| Formula | Symmetry | Case | Method | Theoretical energy gap [eV] | measured |
|---|---|---|---|---|---|
| LaAlH6 | R-3m | +0.5% biaxial strain in the (0001) plane | HSE | 3.4 | - |
| wurtzite CdTe | P63mc | - | AM05 | 0.7 | CdTe (P63mc): band gap 1.47 eV (film, UV-Vis absorption) |
| ordered Mg0.5Zn0.5O | P3m1, #156 | - | HSE06@PBE | 3.5 | Mg0.5Zn0.5O (alloy): band gap 4.5 eV (film) |
| In2GaAlN4 | P3m1 | P3m1 order with 20% unlike pairs | HSE06@PBE | 1.5 | - |
| Ba2ScTaO6 | P4/mmm, #123 | - | LDA | 0.9 | Ba2ScTaO6 (Fm-3m): band gap 4.66 eV (powder, diffuse reflectance) |
| anatase titanium dioxide | I4_1/amd, #141 | - | PBEsol0 | 4.2 | band gap 3.2 eV (anatase, bulk value) |
| As2Sb2SeS3Te2 | - | 2D form | HSE | 1.5 | - |
| orthorhombic potassium niobate | - | +2% uniaxial deformation along [100] | HSE06@PBE | 3.9 | - |
| ordered PbS0.2Te0.8 | R3m, #160 | - | GGA-PBE | 0.6 | - |
| ordered KCl0.5Br0.5 | P4/mmm, #123 | lattice fixed to that of Tl2ClBr | HSE06@PBE | 5.1 | - |
| HfV3O8 | Pmmm, #47 | +4.5% biaxial (001) strain at constant perpendicular cell length | GGA-PBEsol | 0.0 | - |
| AgAsO3 | R3m, #160 | - | PBE0@PBE | 2.9 | - |
| Sr2HfZrO6 | P4/mmm, #123 | - | GGA-PBE | 3.5 | - |
| sodium selenite | P321, #150 | - | revPBE | 4.1 | - |
| Sc3TiAl2O9 | P4/mmm | - | LDA | 0.0 | - |
| PbCdSe2 | P3m1, #156 | - | B3PW91 | 1.8 | - |
| WGeO4 | P4/mmm | - | GGA-PBE | 0.0 | - |
| GaAl2N3 | C222 | at 7.5 GPa | GGA-PBEsol | 3.2 | GaAl2N3 (alloy, P63mc): band gap 4.87 eV (film, optical transmittance and reflectance) |
| hcp lanthanum | P6_3/mmc, #194 | (0001)-plane biaxial strain: -0.8% | LDA | 0.0 | unstrained La (Fm-3m): band gap 0 eV (a metal, no gap) |
| HfTi5C3N3 | Cm, #8 | +3.6% biaxial (100) strain at constant perpendicular cell length | r²SCAN | 0.0 | - |
| HfSSe | - | 2D form | HSE | 1.6 | - |
| ordered ZnS0.5Te0.5 | P3m1, #156 | shear strain of +1.12% between the [1-100] and [11-20] directions | HSE | 1.3 | unstrained ZnS0.5Te0.5 (alloy): band gap 2.36 eV |
| W3MoSSe7 | P3m1, #156 | - | LDA | 0.6 | - |
| Ruddlesden-Popper Sr2ZrO4 | I4/mmm, #139 | -0.8% uniaxial deformation along [001] | HSE06@PBE | 5.1 | - |